First-principles data

Within rVV10, PtAsO2F6 (Cmmm) (remark: without LO-TO splitting) is found to have a top zone-centre optical mode of 966 1/cm.
Within DFT-r2SCAN, K2HfCl2I4 (C2/m) (under uniaxial strain of +2.4% in the [001] direction) (remark: without LO-TO splitting) is found to have a top zone-centre optical mode of 296 1/cm.
Within DFT-PBEsol, CsRb3K2As2 (P3m1) (under 1 GPa pressure) (remark: without LO-TO splitting) is found to have a top zone-centre optical mode of 140 1/cm.
Within DFT-PBEsol, Ba4PbTeSe4 (I4/m) (at the lattice parameters of Sr4PbTeSe4) (remark: without LO-TO splitting) is found to have a top zone-centre optical mode of 164 1/cm.
La2Ir3Ge (R-3m) was studied in vdW-DF2 (remark: without LO-TO splitting), where its top zone-centre optical mode equals 175 1/cm.
Ba4ZnO5 (I4) was studied in rigid-ion Morse (force field) (remark: doubtful: it relaxed to a cell whose proportions differ from the given one's by over 8%; without LO-TO splitting), where its top zone-centre optical mode equals 472 1/cm.
Within DFT-HSE06, CaGe (Cmcm) (+3% equibiaxial strain in (001), other strain components zero) (remark: without LO-TO splitting) is found to have a top zone-centre optical mode of 211 1/cm.
TaNiCu4 (F-43m) was studied in DFT-PBEsol (remark: without LO-TO splitting), where its top zone-centre optical mode equals 419 1/cm.
When GaN (F-43m) is measured, the highest zone-centre phonon is 552 cm⁻¹. rock-salt GaN (Fm-3m) was studied in PET-OMat-S+D3(BJ) (machine-learned potential) (remark: without LO-TO splitting), where its top zone-centre optical mode equals 238 1/cm.
Within PET-OMat-S (machine-learned potential), Sn2Ge2S3Se (Cm) ((001) plane strained biaxially by -2%) (remark: without LO-TO splitting) is found to have a top zone-centre optical mode of 231 1/cm.
LiZrIrPb (F-43m) was studied in PET-OMat-S (machine-learned potential) (remark: without LO-TO splitting), where its top zone-centre optical mode equals 338 1/cm.
NbWSi (Pnma) (on the lattice of HfWSi) was studied in DFT-r2SCAN (remark: without LO-TO splitting), where its top zone-centre optical mode equals 415 1/cm.
Within DFT-PBEsol, MgNa2SnTe4 (I-4) (at the lattice parameters of MgAg2SnTe4) (remark: without LO-TO splitting) is found to have a top zone-centre optical mode of 282 1/cm.
Within PET-OMat-S (machine-learned potential), MgIrNi2C (P4/mmm) (remark: without LO-TO splitting) is found to have a top zone-centre optical mode of 626 1/cm.
GaAl4N5 (R3m) (at 2 GPa) was studied in DFT-PBEsol (remark: without LO-TO splitting), where its top zone-centre optical mode equals 847 1/cm.
Within DFT-PBEsol, Ba2ScSbO6 (Fm-3m) ((001) plane strained biaxially by +0.75%) (remark: without LO-TO splitting) is found to have a top zone-centre optical mode of 730 1/cm.
Sn2Pb3Se2Te3 (R3m) (under uniaxial strain of -0.8% in the [1-100] direction) was studied in DFT-PBEsol (remark: without LO-TO splitting), where its top zone-centre optical mode equals 142 1/cm.
Rb2HgBi (Cmcm) was studied in MACE-MPA-0 (machine-learned potential) (remark: doubtful: it relaxed to a cell whose proportions differ from the given one's by over 8%; without LO-TO splitting), where its top zone-centre optical mode equals 103 1/cm.
Within DFT-PBEsol, BeZn4Se3Te2 (Imm2) (remark: without LO-TO splitting) is found to have a top zone-centre optical mode of 481 1/cm.
Within PET-MAD-S 1.6 (machine-learned potential), CaZn3Al4 (P4/mmm) (remark: without LO-TO splitting) is found to have a top zone-centre optical mode of 291 1/cm.
Within DFT-HSE06, Y2SiMoO8 (I-4) (remark: without LO-TO splitting) is found to have a top zone-centre optical mode of 932 1/cm.
Within HISS, TiNbP2 (P-3m1) (remark: without LO-TO splitting) is found to have a top zone-centre optical mode of 410 1/cm.
Within DFT-PBEsol, V2Pt3Zn (P4/mmm) (remark: without LO-TO splitting) is found to have a top zone-centre optical mode of 310 1/cm.
LuAlO3 (R-3c) was studied in DFT-PBEsol (remark: without LO-TO splitting), where its top zone-centre optical mode equals 760 1/cm.